Q: What does TPSS give for CoPdPAs (Pmm2)?
A: The calculated band gap is 0.00 eV.

Task: estimate the DFT-PBE result for HfSi3O8 (P3m1).
Answer: hole effective mass m_h* harmonically averaged over directions 1.632 m_0

Q: What does DFT-PBE give for MgZnO2 (Pm) (-1.5% biaxial strain in the (001) plane)?
A: The hole effective mass m_h* harmonically averaged over directions is 1.131 m_0, the elastic strain energy is 3.205 meV/atom and the average of the two in-plane principal stresses (tension taken as positive) is -2.639 GPa.

Task: estimate the DFT-PBE result for PtNi₃GeSi₃ (#6).
Answer: average DOS within approximately ±0.2 eV of the Fermi level 0.329 states/eV per atom

Task: estimate the MACE-MPA-0 (machine-learned potential) result for Pb₃Hf₂TiO₉ (#123) (at 8 GPa).
Answer: mean atomic volume 13.2 Å³/atom

Task: estimate the r2SCAN+rVV10 result for PbSi₂S (#8) (remark: doubtful: it includes the strain energy of another functional's geometry).
Answer: formation energy from the elements 0.06 eV/atom

Task: estimate the PBE+D3(BJ) result for ordered InSe₀.₅S₀.₅ (#8).
Answer: unit-cell edge length a 16.51 Å, unit-cell parameter b 3.960 Å, length of lattice vector c 13.72 Å, mass density 5.095 g/cm3 and ⟨d_NN⟩ 2.598 Å

Q: What does DFT-PBE give for zincblende cadmium selenide?
A: The incompressibility is 45 GPa.
Experimentally, CdSe (P63mc) has a bulk modulus of 53 GPa.

Q: What does DFT-PBEsol give for barium calcium tungstate (#87) (+2.4% biaxial strain in the (110) plane)?
A: The conduction-band effective mass is 0.84 m_0.

Q: What does DFT-PBEsol give for ordered In₀.₅Ga₀.₅N (#115) (+1% biaxial strain in the (001) plane)?
A: The calculated minimum direct energy gap is 0.288 eV.
Measurements on In0.5Ga0.5N (alloy, wurtzite, P63mc) find a band gap of 1.75 eV (film, 295 K, optical absorption).

Q: What does DFT-PBEsol give for Mn₂NiCdSb₂ (#160) (-1% biaxial strain in the (10-10) plane)?
A: The average DOS within approximately ±0.2 eV of the Fermi level is 0.539 states/eV per atom, the spin polarization around the Fermi energy is -14.87 %, the maximum spin magnetic moment on a single atom is 3.831 Bohr magnetons, the elastic strain energy is 1.001 meV/atom and the average of the two in-plane principal stresses (tension taken as positive) is -0.749 GPa.

Q: What does TPSS give for rock-salt GeSe (Fm-3m)?
A: The mean atomic volume is 21.8 Å³/atom.
Measurements on GeSe (Pnma) find a volume of 22.57 Å³/atom (diffraction).

Q: What does DFT-PBE give for Ruddlesden–Popper bilayer strontium ruthenate (#139) (-1.5% uniaxial strain along [110])?
A: The net spin moment is 0.33 Bohr magnetons per atom.

Task: estimate the DFT-PBE result for tantalum pentoxide (#59).
Answer: static k value 47.2
Experimentally, Ta2O5 (phase not stated) has a static permittivity of 27 (293 K).

Q: What does DFT-PBE give for ordered Na₀.₅Li₀.₅Cl (#123)?
A: The elastic stiffness constant C33 is 50.83 GPa, the elastic stiffness constant C44 is 16.08 GPa, the polycrystalline Poisson's ratio ν (Hill average) is 0.244, the polycrystalline longitudinal sound velocity is 4.904 km s⁻¹, the polycrystalline shear wave velocity is 2.854 km s⁻¹ and the θ_D from the mean sound velocity is 345.2 K.

Task: estimate the DFT-PBEsol result for rutile-type tantalum dioxide.
Answer: mean atomic volume 11.7 Å³/atom
In the lab, TaO2 (I41/a) shows a volume of 11.31 Å³/atom (diffraction).

Q: What does SevenNet-l3i5 (machine-learned potential) give for PdNiGaAl (P4mm) (remark: doubtful: it relaxed to a cell whose proportions differ from the given one's by over 8%)?
A: The mean atomic volume is 13.6 Å³/atom.

Q: What does DFT-r2SCAN give for ordered LiCl₀.₅Br₀.₅ (#156) (+1% biaxial strain in the (0001) plane) (remark: without LO-TO splitting)?
A: The maximum zone-center phonon frequency (no LO-TO splitting) is 364 cm-1.

Q: What does DFT-PBE give for TaIrO₄ (#65)?
A: The average DOS within approximately ±0.2 eV of the Fermi level is 0.250 states/eV per atom, the G_VRH is 71.81 GPa, the Hill-averaged Young's modulus is 196.6 GPa, the polycrystalline Poisson's ratio ν (Hill average) is 0.369, the polycrystalline longitudinal sound velocity is 5.737 km s⁻¹ and the polycrystalline shear wave velocity is 2.616 km s⁻¹.

Task: estimate the HSE03 result for a two-dimensional structure of CoIrCl₆.
Answer: ionization potential 7.29 eV

Q: What does DFT-PBEsol give for NdOF (R-3m) (on the lattice of GdOF)?
A: The maximum spin magnetic moment on a single atom is 2.826 Bohr magnetons.

Task: estimate the DFT-PBE result for ordered Sr₀.₅Ca₀.₅TaO₃ (#123).
Answer: average DOS within approximately ±0.2 eV of the Fermi level 0.247 states/eV per atom

Task: estimate the PBE+D3(BJ) result for ordered AlSe₀.₂₅S₀.₇₅ (#156).
Answer: formation energy from the elements -0.85 eV/atom

Q: What does PET-MAD-S 1.6 (machine-learned potential) give for NbMo (#74)?
A: The formation energy from the elements is -0.08 eV/atom.